Formula  Space group  System  Method  Remark  Result  observed
Ca2RhNiIn2  P21/m  -  GGA-PBE  -  heat of formation -0.4 eV atom⁻¹  -
cubic perovskite NbSrO₃  -  -  GGA-PBE  -  bulk modulus B 174 GPa  -
Mo₂S₂SeTe  No. 156  -3% biaxial strain in the (0001) plane, other dimensions held  HSE  -  theoretical band-gap energy 0.9 eV  -
Bi₂SrO₆  No. 162  +1.5% uniaxial strain along [0001]  GGA-PBEsol  -  strain-induced change in total energy 0.512 meV per atom; uniaxial stress (+ tensile, − compressive) 0.941 GPa  -
MnF2  P42/mnm  on the lattice of NiF2  GGA-PBEsol  -  maximum spin magnetic moment on a single atom 4.423 Bohr magnetons  unstrained MnF2 (rutile, P42/mnm): ordered moment = 5.04 μB (single crystal, for Mn, high-energy nonresonant magnetic x-ray diffraction)
stannite HgCu₂SiTe₄  -  -3.6% biaxial strain in the (001) plane, other dimensions held  GGA-PBEsol  -  min. optical phonon freq. at Γ (imag. as negative) 27.77 cm^-1  -
AlGa₅N₆  No. 157  -0.75% biaxial strain in the (0001) plane  GGA-PBE  -  volume 11 Å³ per atom  -
Al₁₀CuW  No. 148  -  PET-OMat-S (machine-learned potential)  -  min. optical phonon freq. at Γ (imag. as negative) 51.14 cm^-1  -
MoVN₂  No. 156  on the lattice of NbMoN2  r²SCAN  -  DOS within ~0.2 eV of EF 0.455 states/eV per atom  -
Au4SSe  Amm2  -  r²SCAN  -  theoretical band-gap energy 0.2 eV  -
4H diamond (C)  -  -  WC  -  bulk modulus B 445 GPa  C (cubic, Fd-3m): bulk modulus = 442 GPa (298 K)
TaGe  F-43m  -  GGA-PBE  -  DOS within ~0.2 eV of EF 0.844 states/eV per atom; Fermi-surface average of vF 3.695 10⁵ m/s; second-order elastic constant C11 99.28 GPa; second-order elastic constant C12 85.23 GPa; second-order elastic constant C44 -10.91 GPa  -
AlTi  No. 187  -  AM05  -  heat of formation -0.3 eV atom⁻¹  AlTi (γ, P4/mmm): formation enthalpy = -75.32 kJ/mol (300 K)
KTlI2  P-3m1  -  GGA-PBEsol  -  electron band mass 0.35 m₀  -
Rb2KAsF6  Fm-3m  on the lattice of Rb2KInF6  r²SCAN  -  average nearest-neighbour interatomic distance 2.334 Å; ⟨dNN⟩ (As site, 6-fold coordination) 2.052 Å  -
ordered Ga₀.₅Al₀.₅N  No. 8  -3.6% biaxial strain in the (100) plane, other dimensions held  HSE06@PBE  -  theoretical Eg^dir 4.579 eV  -
InGa2AlO6  R3  +3% uniaxial strain along [0001]  GGA-PBEsol  -  cell parameter a 5.034 Å; cell length c 13.98 Å; density ρ 6.125 g/cm3; average nearest-neighbour interatomic distance 1.937 Å; minimum first-shell distance around Ga 1.948 Å; distance from gallium to the furthest atom in its first coordination sphere 2.134 Å  -
Hf₂CN  No. 8  -  SevenNet-l3i5 (machine-learned potential)  -  volume 12 Å³ per atom  -
ordered LiCl₀.₂₅I₀.₇₅  No. 156  -  PBEsol+D3(BJ)  doubtful: it includes the strain energy of another functional's geometry  heat of formation -1.6 eV atom⁻¹  -
Ti₃Hf₄N₇  No. 12  +1% uniaxial strain along [010]  DFT-LDA  -  DOS within ~0.4 eV of EF 0.378 states/eV per atom  -
TlBr  -  sheet, +0.8% biaxial strain in its plane  HSE06@PBE  -  ionisation energy 6.1 eV  -
Nb₃YC₃  No. 187  +1.5% biaxial strain in the (0001) plane  PET-OMAD-S (machine-learned potential)  doubtful: it relaxed to a cell whose proportions differ from the given one's by over 8%  strain-induced change in total energy 0.846 meV per atom; mean in-plane normal stress in the tension-positive convention 1.415 GPa  -
GaTi₂P₃  No. 187  -  DFT-LDA  -  volume 15 Å³ per atom  -
L12 AgAu₃  No. 221  -  PET-OMat-S (machine-learned potential)  -  volume 18 Å³ per atom  -
ordered Ga₀.₇₅Al₀.₂₅As  No. 25  -1% biaxial strain in the (100) plane  GGA-PBEsol  -  cell parameter a 4.034 Å; b lattice parameter 7.944 Å; cell length c 5.599 Å; density ρ 4.959 g/cm3; average nearest-neighbour interatomic distance 2.436 Å; minimum first-shell distance around Ga 2.434 Å  -
ZnNi₂P₂O₈  No. 70  -  PBE+U  -  maximum spin magnetic moment on a single atom 1.790 Bohr magnetons  -
SnGeSi₄  No. 21  -  GGA-PBEsol  -  heat of formation 0.1 eV atom⁻¹  -
Al2SeS  P21/m  -  PBE+D3(BJ)  -  harmonic mean of the directional hole effective masses 0.486 m₀; G_VRH 14.07 GPa; aggregate Young's modulus Y (VRH) 34.79 GPa; Poisson's ratio (Voigt–Reuss–Hill average) 0.236  -
CrNaTeS₄  No. 10  -  GGA-PBEsol  -  harmonic mean of the directional hole effective masses 1.410 m₀; maximum spin magnetic moment on a single atom 2.854 Bohr magnetons  -
Cu2InScO4  P-3m1  on the lattice of Cu2InAlO4  GGA-PBE  -  bulk modulus B 191 GPa  -
SnZrPb₂O₆  No. 160  -  HSE06@PBE  -  theoretical band-gap energy 4.4 eV  -
Nb₄Ta₂HfN₇  No. 12  -  SevenNet-0 (machine-learned potential)  -  min. optical phonon freq. at Γ (imag. as negative) 71.37 cm^-1  -